Simulation summary

[RPBE] anatase TiO2 in I4_1/amd (remark: the highest of several in any direction): Γ-point LO phonon wavenumber = 793 1/cm
[LDA] scheelite-type KIO4: E_form = -0.93 eV/atom [measured: formation enthalpy -467.2 kJ/mol (298 K)]
[rVV10] Co2Si in Pnma: spin magnetic moment μS on the cobalt atom = 0.42 μB
[BEEF-vdW] pyrite-type RuS2: E_form = -0.51 eV/atom [measured: formation enthalpy -206 kJ/mol]
[B3LYP] gamma′-Ni3Al in Pm-3m: E_form = -0.49 eV/atom [measured: formation enthalpy -153.1 kJ/mol]
[vdW-DF3-opt2] rock-salt CaSe in Fm-3m: TO phonon frequency at Γ = 184 1/cm [measured: zone-centre TO phonon 168 cm⁻¹]
[B3LYP] elpasolite Cs2NaBiCl6: lattice constant a = 11.131 Å [measured: a = 10.843 Å (298 K, diffraction)]
[r2SCAN+D4] LaRh in Cmcm: E_form = -0.74 eV/atom [measured: formation enthalpy -0.584 eV/atom (298 K, high temperature calorimetry)]
[r2SCAN0] monoclinic KEuGeS4 in P2_1: mean atomic volume = 26.0 Å3/atom [measured: volume 25.33 Å³/atom (167 K, diffraction)]
[an optimally tuned hybrid with spin-orbit coupling] orthorhombic Rb2AgVS4 in Fddd, after r2SCAN+rVV10 structural relaxation: calculated electronic band gap = 3.17 eV
[r²SCAN] monoclinic CrF2 in P2_1/c: lattice constant a = 3.578 Å, b = 4.662 Å, unit cell dimension c = 5.510 Å, beta = 121.78 degrees [measured: a = 3.505 Å (diffraction cell quoted from ICSD 31827, on the paper's own axes)]
[HSE06+D3] zinc-blende SiC: high-frequency dielectric constant = 6.32 [measured: electronic permittivity 6.52]
[r2SCAN, corrected for spin-orbit coupling] CsCl-type TlI in Pm-3m: E_form = -0.65 eV/atom [measured: TlI (Cmcm): formation enthalpy -124.2 kJ/mol (298 K)]
[r2SCAN+D4] CsLu7S11 in Cmce: lattice constant a = 15.204 Å, b = 13.318 Å, unit cell dimension c = 18.734 Å [measured: a = 15.228, b = 13.357, c = 18.777 Å (293 K, diffraction, on the paper's own axes)]
[revPBE+D3] KCl: static dielectric constant ε0 = 5.0 [measured: static permittivity 4.84 (tabulated)]
[PBE0] baghdadite (Ca3ZrSi2O9): static dielectric constant ε0 = 11.5 [measured: static permittivity 10.6 (ceramic, at microwave frequency)]
[r2SCAN+D3] orthorhombic Ga2Sn2S5 in Pna2_1: E_form = -0.70 eV/atom
[optB86b-vdW] cubic V3Si: orientation-averaged shear modulus G = 46.5 GPa, tensile modulus (isotropic) = 130 GPa, isotropic Poisson's ratio = 0.394, C11 = 239 GPa, C12 = 186 GPa, C13 = 186 GPa [measured: Young's modulus 213 GPa (ultrasonic), Poisson's ratio 0.298, C11 287.3 GPa (A15, single crystal, 298 K), C12 151 GPa (single crystal, 77 K, ultrasonic)]
[vdW-DF-cx] orthorhombic Ruddlesden–Popper La4Ni3O10 in Cmce: mean atomic volume = 11.8 Å3/atom [measured: volume 12.16 Å³/atom (diffraction)]
[an optimally tuned hybrid with spin-orbit coupling] orthorhombic Sb2Se3, after r2SCAN+rVV10 structural relaxation: calculated electronic band gap = 1.25 eV [measured: band gap 1.2 eV (orthorhombic)]
[LAK] spinel NiCr2O4 in Fd-3m: calculated smallest valence-to-conduction band separation at the same k-point = 1.47 eV [measured: optical gap 1.8 eV (spinel, ceramic, 298 K, UV-Vis absorption)]
[r2SCAN+D3] CoSb2O6 in P42/mnm: mean atomic volume = 11.2 Å3/atom [measured: volume 11.14 Å³/atom (diffraction)]
[PET-OMATPES (a learned potential that was trained on r2SCAN), at its own relaxed structure and not DFT's] trigonal Pt2Al3 in P-3m1: mean atomic volume = 15.9 Å3/atom
[r²SCAN] β-KBiSe2: lattice constant a = 4.283 Å, unit cell dimension c = 23.106 Å [measured: a = 4.264, c = 23.029 Å (298 K, diffraction)]
[vdW-DF3-opt2] Cr2GeC MAX phase: K0 = 197 GPa [measured: bulk modulus 169 GPa (anvil cell compression)]
[PBEsol] Cs2Cd3Te4 in Ibam: lattice constant a = 6.691 Å, b = 13.129 Å, unit cell dimension c = 15.290 Å [measured: a = 6.667, b = 13.01, c = 15.39 Å (diffraction, on the paper's own axes)]
[PBE0] hexagonal Fe2BP3O12 in P6_3/m: spin magnetic moment μS on the iron atom = 4.05 μB
[r2SCAN0] rhombohedral InF3 in R-3c: calculated electronic band gap = 7.82 eV [measured: band gap 8.2 eV]
[r²SCAN] wulfenite (PbMoO4): lattice constant a = 5.455 Å, unit cell dimension c = 12.067 Å [measured: a = 5.44, c = 12.11 Å (scheelite, 298 K)]
[revPBE] Na2ZnGe2Se6 in I4/mcm: mean atomic volume = 29.4 Å3/atom [measured: volume 25.62 Å³/atom (293 K, diffraction)]
[optB88-vdW] chalcopyrite CuInTe2: E_form = -0.25 eV/atom [measured: formation enthalpy -107.1 kJ/mol]
[BEEF-vdW] orthorhombic Ba2GdInSe5 in Cmc2_1: mean atomic volume = 31.7 Å3/atom [measured: volume 29.57 Å³/atom (153 K, diffraction)]